First-principles data

Compound & Symmetry & System & Theory & Remark & Highest phonon wavenumber at q = 0 (without LO–TO splitting) [cm^-1] & observed \\
\hline
NbSi & Pnma, #62 & - & PET-OMAD-S (machine-learned potential) & without LO-TO splitting & 421 & - \\
anti-ThCr2Si2-type BiGd$_2$O$_2$ & - & - & CHGNet 0.3.0 (machine-learned potential) & without LO-TO splitting & 434 & - \\
MoW$_5$ & P4/mmm, #123 & - & DFT (PBEsol) & without LO-TO splitting & 242 & - \\
Al$_5$N$_2$As$_3$ & R3m, #160 & cell parameters taken from Al$_5$N$_2$P$_3$ & PET-MAD-S 1.6 (machine-learned potential) & without LO-TO splitting & 767 & - \\
Ga$_3$AsSb$_2$ & P6$_3$mc, #186 & - & DFT (r2SCAN) & without LO-TO splitting & 251 & - \\
BaSiF6 & R-3m & - & hybrid DFT (HSE06) & without LO-TO splitting & 720 & - \\
Cd$_2$Li$_2$BrCl$_5$ & P1, #1 & - & DFT (r2SCAN) & without LO-TO splitting & 276 & - \\
MoNbTi$_6$Ge$_4$ & C2/m, #12 & - & DFT (PBEsol) & without LO-TO splitting & 320 & - \\
MnCaSe$_2$O$_8$ & C2/m, #12 & - & DFT (PBEsol) & without LO-TO splitting & 905 & - \\
BaSnSeTe & Pmm2 & - & DFT (PBEsol) & without LO-TO splitting & 144 & - \\
Cu2ZnSnSe4 & I-42m & -2% biaxial strain in the (110) plane & DFT (r2SCAN) & without LO-TO splitting & 234 & unstrained Cu2ZnSnSe4 (I-4): highest zone-centre phonon 236 cm⁻¹ (powder, Raman) \\
AlRbPH & P6$_3$mc, #186 & biaxial ε$_∥$ = +1.5%, (0001) plane & PET-OMAD-S (machine-learned potential) & without LO-TO splitting & 1646 & - \\
Hf$_4$N & Cmmm, #65 & cell parameters taken from Ti$_4$N & hybrid DFT (HSE06) & without LO-TO splitting & 717 & - \\
YScIn2N4 & C2/m & - & DFT (r2SCAN) & without LO-TO splitting & 595 & - \\
SnSi$_3$Ge$_6$ & Cm, #8 & - & DFT (r2SCAN) & without LO-TO splitting & 400 & - \\
Nb$_2$BaO$_6$ & C2/m, #12 & uniaxial [001] strain of -1.6% & DFT (PBEsol) & without LO-TO splitting & 838 & - \\
Cd4MgZnSe5Te & Cm & -1% biaxial strain in the (001) plane & DFT (PBEsol) & without LO-TO splitting & 297 & - \\
Sn$_2$RbCsO$_3$ & R-3m, #166 & biaxial ε$_∥$ = -1.6%, (10-10) plane & PET-OMAD-S (machine-learned potential) & without LO-TO splitting & 670 & - \\
BiFeTe & P2$_1$/c, #14 & - & DFT (r2SCAN) & doubtful: the cells may differ in a second way, such as a distortion that only some of them made, so their differences needn't come from the stated change; without LO-TO splitting & 278 & - \\
SrO$_2$ & Cmcm, #63 & - & r²SCAN+D3(BJ) & without LO-TO splitting & 889 & SrO2 (I4/mmm): highest zone-centre phonon 865 cm⁻¹ (powder, Raman) \\
Ga$_2$S$_2$Te & I4$_1$md, #109 & uniaxial [100] strain of +1.5% & DFT (r2SCAN) & without LO-TO splitting & 382 & - \\
MnMo4 & R-3m & - & DFT (r2SCAN) & not the ground state; without LO-TO splitting & 236 & - \\
Mg$_2$Si$_2$PSbAs$_2$ & C2, #5 & - & DFT (PBEsol) & without LO-TO splitting & 452 & - \\
Sr2NbO4 & I4/mmm & - & DFT (PBEsol) & without LO-TO splitting & 636 & - \\